{"compound": "(100) rutile vanadium dioxide surface", "space_group": "P42/mnm", "system": "4.6 Å film", "method": "PBE", "DOS within ~0.2 eV of EF [states/eV per atom]": 0.413, "spin polarization near the Fermi level [%]": 99.54, "maximum site-projected spin moment [Bohr magnetons]": 1.039}
{"compound": "Ga2AlSbAs2", "space_group": "I-4m2", "system": "(100) surface, 6.2 Å film", "method": "r2SCAN", "nearest-neighbor distance averaged over all atoms [Å]": 2.488, "geometric slab thickness excluding atomic radii [Å]": 4.854, "minimum nearest-neighbour distance [Å]": 2.447}
{"compound": "Ti6CN5", "space_group": "Cmmm", "method": "PBE", "ΔHf [eV per atom]": -1.60}
{"compound": "matlockite (PbFCl)", "space_group": "P4/nmm", "system": "neutral H interstitial, 24-atom cell, from the pure elements", "method": "PBEsol", "remark": "doubtful: it includes the strain energy of another functional's geometry", "defect formation energy [eV]": 2.26}
{"compound": "carbon (C)", "space_group": "Fd-3m", "system": "(111) surface plane, 4.1 Å film, hydrogen-capped", "method": "PBEsol", "VBM depth below vacuum [eV]": 4.09}
{"compound": "TiZrO4", "space_group": "P21/c", "method": "PET-OMat-S+D3(BJ) (machine-learned potential)", "mean atomic volume [Å³/atom]": 11.6}
{"compound": "2H-MoTe2", "space_group": "P63/mmc", "method": "HSE03", "computed band gap Eg [eV]": 1.06, "experiment": "band gap 1.0 eV (2H)"}
{"compound": "Janus SnSSe", "space_group": "P3m1", "system": "2D form, 3 layers", "method": "PBEsol+D3", "computed band gap Eg [eV]": 0.49, "experiment": "SnSSe (alloy, P-3m1): band gap 1.59 eV (nanostructure, diffuse reflectance)"}
{"compound": "(010) CuCoV surface", "space_group": "Imm2", "system": "7.0 Å film", "method": "PBEsol", "nearest-neighbor distance averaged over all atoms [Å]": 2.406, "geometric slab thickness excluding atomic radii [Å]": 5.423, "minimum nearest-neighbour distance [Å]": 2.332}
{"compound": "(010) Sn8CuAu surface", "space_group": "C222", "system": "5.8 Å film", "method": "PBEsol", "E_vac − EF [eV]": 3.81}
{"compound": "GdSb", "space_group": "Fm-3m", "method": "PBEsol", "magnetic moment per atom [μB/atom]": 3.49}
{"compound": "Pt2NiCo", "space_group": "I4/mmm", "method": "PBE", "remark": "doubtful: it includes the strain energy of another functional's geometry", "ΔHf [eV per atom]": -0.08}
{"compound": "Ta3V2C5", "space_group": "Immm", "system": "(001) surface, 15.3 Å film", "method": "PET-MAD-S 1.6 (machine-learned potential)", "E_surf [J/m²]": 3.66}
{"compound": "BaCu3Ga4", "space_group": "P4/mmm", "system": "Co substituting for Cu (8-fold site), 8.33% Co", "method": "RPBE", "DOS within ~0.4 eV of EF [states/eV per atom]": 0.465}
{"compound": "Al5GaAs6", "space_group": "P31m", "method": "PET-OMAD-S (machine-learned potential)", "mean atomic volume [Å³/atom]": 22.9}
{"compound": "(010) ordered Mg0.5Hg0.25Zn0.25O surface", "space_group": "Amm2", "system": "15.9 Å film", "method": "MACE-MPA-0 (machine-learned potential)", "E_surf [J/m²]": 0.69}
{"compound": "Zn2CdTe3", "space_group": "P3m1", "method": "bond-order (force field)", "mean atomic volume [Å³/atom]": 29.5}
{"compound": "(010) ordered Ba0.5Sr0.5ZnOS surface", "space_group": "Amm2", "system": "9.6 Å film", "method": "r2SCAN", "VBM depth below vacuum [eV]": 4.82}
{"compound": "ordered PbTe0.25Se0.75", "space_group": "C2/m", "method": "r2SCAN", "a [Å]": 7.676, "length of lattice vector b [Å]": 4.432, "unit-cell parameter c [Å]": 14.69, "density [g/cm³]": 8.052, "nearest-neighbor distance averaged over all atoms [Å]": 3.115, "mean nearest-neighbour (NN) distance of tellurium for a coordination number of 6 [Å]": 3.236}
{"compound": "InAuLa", "space_group": "P-62m", "system": "silver incorporated on the gold sublattice (Ag_Au) (next to 6 In and 3 La), 1 in 9", "method": "PBEsol", "DOS within ~0.4 eV of EF [states/eV per atom]": 0.560}
{"compound": "GaAlP2", "space_group": "P-4m2", "system": "(100) surface, 9.7 Å film", "method": "PBE", "E_surf [J/m²]": 0.83}
{"compound": "ordered Na0.25Li0.75F", "space_group": "Pm-3m", "method": "r2SCAN+rVV10", "highest Γ-point phonon frequency of the simulation cell [cm⁻¹]": 501.4, "mixing energy relative to LiF and NaF in the Fm-3m structure [meV per atom]": 75.09}
{"compound": "Fe3TiN", "space_group": "Pm-3m", "method": "RPBE", "DOS within ~0.4 eV of EF [states/eV per atom]": 0.811, "spin polarization near the Fermi level [%]": 17.81, "maximum site-projected spin moment [Bohr magnetons]": 0.590}
{"compound": "LaMgSi", "space_group": "I41md", "method": "PBEsol", "DOS within ~0.2 eV of EF [states/eV per atom]": 0.814}
{"compound": "Pb6S5Se", "space_group": "P-3m1", "system": "Cu substituting for Pb (site 3 of 3), 5.56% Cu", "method": "PBE", "remark": "doubtful", "total spin magnetic moment of the cell [Bohr magnetons]": 0.158, "maximum site-projected spin moment [Bohr magnetons]": 0.025}
{"compound": "Y2ScAlO6", "space_group": "R-3", "method": "LDA", "conduction-band effective mass [m0]": 0.82}
{"compound": "GaAl2N3", "space_group": "P3m1", "system": "neutral Al-on-Ga antisite (site 1 of 2), 48-atom cell", "method": "HSE06@PBE", "computed largest spacing between adjacent energy levels near the Fermi level [eV]": 4.625, "computed highest occupied to lowest unoccupied eigenvalue gap [eV]": 4.625, "experiment": "GaAl2N3 (alloy, P63mc): band gap 4.87 eV (film, optical transmittance and reflectance)"}
{"compound": "ordered Sn0.5Ge0.5O2", "system": "2D form", "method": "PBEsol", "a [Å]": 3.039, "length of lattice vector b [Å]": 5.269, "nearest-neighbor distance averaged over all atoms [Å]": 1.963, "vertical height h between the lowest and highest atoms [Å]": 1.996, "mean nearest-neighbour (NN) distance of oxygen for a coordination number of 3 [Å]": 2.017}
{"compound": "(11-20) ordered HgSe0.5Te0.5 surface", "space_group": "P3m1", "system": "4.5 Å film", "method": "PBEsol", "nearest-neighbor distance averaged over all atoms [Å]": 2.603, "geometric slab thickness excluding atomic radii [Å]": 2.957, "minimum nearest-neighbour distance [Å]": 2.552}
{"compound": "Ti4CN3", "space_group": "Cmmm", "system": "neutral antisite carbon on the nitrogen sublattice (C_N) (site 1 of 2), 32-atom cell", "method": "PBEsol", "DOS within ~0.4 eV of EF [states/eV per atom]": 0.343}
{"compound": "Sc2Pt3Si2", "space_group": "Pbam", "system": "(010) surface, 4.3 Å film", "method": "MACE-MPA-0 (machine-learned potential)", "E_surf [J/m²]": 1.54}
{"compound": "Co6MoTa", "space_group": "Amm2", "method": "PBE", "remark": "doubtful: the average over energy may be far from the value at the Fermi level itself, and can even change the other way", "DOS within ~0.4 eV of EF [states/eV per atom]": 0.946}